Calculated properties

| compound | symmetry | system | lab value | functional | remark | result |
|---|---|---|---|---|---|---|
| Li2CuPS4 | Pc, #7 | at the lattice parameters of Li2CuSbS4 | - | HSE06 hybrid DFT | - | calculated smallest direct gap 3.424 eV |
| TaMo3 | Immm, #71 | uniaxially strained by -2% along [001] | - | r2SCAN meta-GGA | - | volume 16.1 Å³ per atom |
| PtNi4Al5 | P4/m | - | - | WC | - | calculated band gap 0.00 eV |
| Sc2Hf5ZrN8 | I4/mmm, #139 | (110) biaxial strain, ε = -1% | - | r2SCAN meta-GGA | - | volume 11.3 Å³ per atom |
| WAlO4 | C2/m | +2.4% biaxial strain in the (001) plane, other dimensions held | - | GLLB-SC | - | calculated smallest direct gap 1.976 eV |
| C6H10INO2 | P-1, #2 | - | volume = 10.57 Å³/atom (293 K, diffraction) | rVV10 | doubtful: the cell isn't fully relaxed | volume 9.9 Å³ per atom |
| MgAgAlSe3 | Cm, #8 | uniaxially strained by -2% along [010] | - | GW (G0W0 from HSE06) | - | calculated smallest direct gap 2.475 eV |
| InGa3P3Sb | P3m1, #156 | - | - | DFT-LDA | - | volume 23.0 Å³ per atom |
| CuSn2O3 | P4mm, #99 | uniaxially strained by +0.75% along [110] | - | r2SCAN+D3(BJ) | - | mean transverse strain -0.245 % |
| HfTa2VC3 | R3m, #160 | - | - | SevenNet-l3i5 (machine-learned potential) | - | energy of formation -0.62 eV per atom |
| FeCo3Au3 | Cm, #8 | uniaxially strained by -3% along [100] | - | PBEsol+DMFT | - | largest lasting moment of a d shell in the paramagnet 2.474 μB; largest instantaneous moment of a d shell 2.722 μB |
| Mg3La3Pt2Zn | P-62m, #189 | - | - | r2SCAN meta-GGA | - | energy of formation -0.75 eV per atom |
| HgMg7S6Se2 | P3m1, #156 | - | - | LMBJ | - | calculated band gap 2.35 eV |
| La6SbBi5 | C2/m, #12 | uniaxially strained by -0.75% along [100] | - | r2SCAN meta-GGA | - | volume 36.5 Å³ per atom |
| Al5Ga3N8 | C222, #21 | uniaxially strained by -0.75% along [100] | - | DFT (PBEsol) | - | volume 8.7 Å³ per atom |
| Sn2NiF6 | P-3, #147 | magnetic ordering: ferromagnetic | - | HSE06 hybrid DFT | - | net moment 0.22 μB per atom |
| SiTe | Cmc21 | -0.75% uniaxial strain along [001] | - | rev-vdW-DF2 | - | energy relative to the unstrained cell 0.573 meV/atom; uniaxial stress, positive in tension -0.688 GPa |
| CaPd2GeSi | P4/nmm, #129 | - | - | r2SCAN meta-GGA | - | volume 18.1 Å³ per atom |
| C6H10Cl4N4Pt | P-1 | at 1.5 GPa | C6H10Cl4N4Pt (P-1) at ambient pressure: volume = 12.77 Å³/atom (293 K, diffraction) | r2SCAN+D3(BJ) | - | volume 11.3 Å³ per atom |
| carbon ditelluride | Pbcn, #60 | (001) biaxial strain, ε_∥ = +2.4%, ε_⊥ = 0 | - | rVV10 | - | calculated smallest direct gap 0.846 eV |
| Pb4MnSe2Te3 | I4mm, #107 | (001) biaxial strain, ε = -1.2% | - | DFT (PBEsol) | not the ground state | largest spin moment on one atom 4.364 μB; energy relative to the unstrained cell 3.407 meV/atom; mean in-plane stress, positive in tension -1.569 GPa |
| KNaBeGeCl6 | R3, #146 | (0001) biaxial strain, ε = +2% | - | HSE06 hybrid DFT | - | calculated smallest direct gap 5.327 eV; energy relative to the unstrained cell 1.123 meV/atom; mean in-plane stress, positive in tension 0.338 GPa |
| La5Ag4Al | P4/mmm | - | - | LDA (VWN) | - | density of states within about 0.2 eV of the Fermi level 1.006 states/eV per atom |
| CoPdNi2Si4 | Pm, #6 | (001) biaxial strain, ε_∥ = +3%, ε_⊥ = 0 | - | MS-B86bl | - | calculated band gap 0.00 eV |
| C13H10N4O5 | C2, #5 | - | a = 20.95, b = 4.712, c = 6.715 Å (single crystal, single-crystal X-ray diffraction, on the paper's own axes) | r2SCAN+D3(BJ) | - | lattice constant a 20.42 Å; lattice constant b 4.722 Å; lattice constant c 6.635 Å; density 1.648 g/cm³; mean distance to the nearest neighbour 1.148 Å; β of the conventional cell 107.8 ° |
| Ti2Pd2Co2ZnAl | P-4m2, #115 | - | - | WC | doubtful: it includes the strain energy of another functional's geometry | energy of formation -0.55 eV per atom |
| Li2MgSnSe4 | I-4, #82 | - | - | r2SCAN meta-GGA | - | hole mass (harmonic mean over directions) 0.609 m_e |
| silver selenogallate | Pmn21, #31 | - | - | r2SCAN meta-GGA | - | density of states within about 0.4 eV of the Fermi level 0.059 states/eV per atom |
| Nb3Hf2Ta3C8 | P2/m, #10 | - | - | vdW-DF2 | - | density of states within about 0.4 eV of the Fermi level 0.318 states/eV per atom |
| Sc4Hf2TlIn | P4/mmm, #123 | (001) biaxial strain, ε = +0.75% | - | HSE12s | - | density of states within about 0.4 eV of the Fermi level 0.815 states/eV per atom; energy relative to the unstrained cell 0.339 meV/atom; mean in-plane stress, positive in tension 0.432 GPa |
| alpha-elemental nitrogen | Pa-3, #205 | uniaxial ε_[110] = -3.6%, ε_⊥ = 0 | N2 (Pa-3): optical gap = 8.5 eV (film, 6 K, VUV absorption) | HSE06+D3(BJ) | - | calculated smallest direct gap 9.333 eV |
| In3S4 | C2/m | - | - | PET-OMat-S (machine-learned potential) | - | shear modulus (Hill average) 26.46 GPa; Young's modulus (Hill average) 65.60 GPa; Poisson's ratio (Hill average) 0.240; longitudinal speed of sound in a polycrystal 4.034 km/s; transverse speed of sound in a polycrystal 2.360 km/s; elastic Debye temperature 271.6 K |